Calculated properties

Q: What does hybrid DFT (HSE06) give for NaGeCl3 (No. 161)?
A: The calculated Eg is 4.4 eV.

Q: What does r2SCAN+rVV10 give for Cd3P2 (P42/nmc)?
A: The magnetization M is 0.0 μB per atom.

Q: What does r2SCAN+rVV10 give for Cs2SrCl4 (I4/mmm)?
A: The crystallographic density Dx is 3.06 g cm⁻³, the signed distance to the hull of all other phases (positive above) is 41 meV/atom and the cohesive energy Ec is 3.82 eV per atom.

Q: What does DFT-PBE give for MnSbO3 (No. 15)?
A: The ΔEf is -1.4 eV per atom.

Task: estimate the DFT-PBE result for Tb5Pt2Bi (No. 140).
Answer: crystallographic density Dx 10.83 g cm⁻³, signed distance to the hull of all other phases (positive above) 2 meV/atom and Fermi-level density of states 0.93 per eV per atom

Task: estimate the DFT (r2SCAN) result for Mn2VO4 (C2/m).
Answer: magnetization M 0.0 μB per atom

Task: estimate the LDA against the same mixture result for LaRu3B2 (P6/mmm) (compare: mixture).
Answer: LDA energy relative to the mixture of competing phases 0.0 meV/atom

Task: estimate the DFT (r2SCAN) result for Pm2Zn6Si3 (P-62m).
Answer: crystallographic density Dx 6.52 g cm⁻³, signed distance to the hull of all other phases (positive above) -25 meV/atom and Fermi-level density of states 0.13 per eV per atom

Task: estimate the r2SCAN+rVV10 result for BeTi2N3 (No. 10).
Answer: magnetization M 0.0 μB per atom

Task: estimate the r2SCAN+U+rVV10 result for RbVMoCl6 (No. 149).
Answer: atomic volume 29 Å3/atom

Task: estimate the optB86b-vdW result for PaAg2 (R-3m).
Answer: crystallographic density Dx 12.13 g cm⁻³, signed distance to the hull of all other phases (positive above) 117 meV/atom and Fermi-level density of states 1.53 per eV per atom

Q: What does hybrid DFT (HSE06) give for melilite-type Sr2MgGe2O7?
A: The calculated Eg is 5.5 eV.

Q: What does DFT-PBE give for rocksalt SrSe?
A: The ΔEf is -2.1 eV per atom.
In the lab, it shows a formation enthalpy of -385.8 kJ/mol (298 K).

Task: estimate the hybrid DFT (HSE06) result for CsCuF3 (No. 15).
Answer: atomic volume 19 Å3/atom

Q: What does DFT (r2SCAN) give for CeYCo6B4 (No. 191)?
A: The shear modulus G is 135 GPa and the elastic modulus (E) is 335 GPa.

Q: What does DFT-PBE give for LiAlB4 (No. 71)?
A: The bulk modulus K is 158 GPa.

Q: What does DFT-PBE give for CuTa2O6 (Immm)?
A: The magnetization M is 0.0 μB per atom.

Task: estimate the r2SCAN+U result for Na4FeO2Cl3 (No. 10).
Answer: ΔEf -1.8 eV per atom

Q: What does DFT (r2SCAN) give for Li7Si2O6(AsO4) (No. 5)?
A: The magnetization M is 0.0 μB per atom.

Q: What does DFT (r2SCAN) give for TiO2 (No. 59) (non-spin-polarized)?
A: The crystallographic density Dx is 3.84 g cm⁻³.
In the lab, TiO2 (rutile, P42/mnm) shows a density of 4.3 g/cm³.

Q: What does r2SCAN+rVV10 give for InPaO4 (No. 15)?
A: The atomic volume is 13 Å3/atom.

Q: What does DFT (r2SCAN) give for Y2Rh2In (No. 127)?
A: The calculated Eg is 0.0 eV.

Q: What does DFT (r2SCAN) give for Ca2Ag6Zn11 (No. 166)?
A: The atomic volume is 17 Å3/atom.

Q: What does r2SCAN+rVV10 give for KLuPtHfO6 (No. 146)?
A: The atomic volume is 13 Å3/atom.

Task: estimate the r2SCAN+rVV10 result for AuTaN2 (No. 166).
Answer: ΔEf -0.6 eV per atom

Task: estimate the DFT-PBE result for Nb2Mn3Fe (No. 194).
Answer: μ_0M (PBE) 0.00 T

Task: estimate the DFT (r2SCAN) result for BaPt3Ge (No. 129).
Answer: atomic volume 20 Å3/atom

Task: estimate the DFT-PBEsol result for Ta7Ni7B2P5 (No. 38) (compare: mixture).
Answer: V0 (PBEsol) 12.11 Å3/atom and PBEsol formation energy -0.793 eV per atom

Q: What does DFT (r2SCAN) give for BaNb2O6 (No. 123)?
A: The calculated Eg is 2.0 eV.
In experiments on BaNb2O6 (C2221), the band gap is 3.77 eV (powder, diffuse reflectance).

Task: estimate the DFT (r2SCAN) result for Hf2OsB2 (No. 127).
Answer: atomic volume 13 Å3/atom

Task: estimate the DFT (r2SCAN) result for EuPdBi (No. 62).
Answer: shear modulus G 30 GPa and elastic modulus (E) 77 GPa

Q: What does DFT (r2SCAN) give for ZnTi2Se4 (No. 227)?
A: The atomic volume is 22 Å3/atom.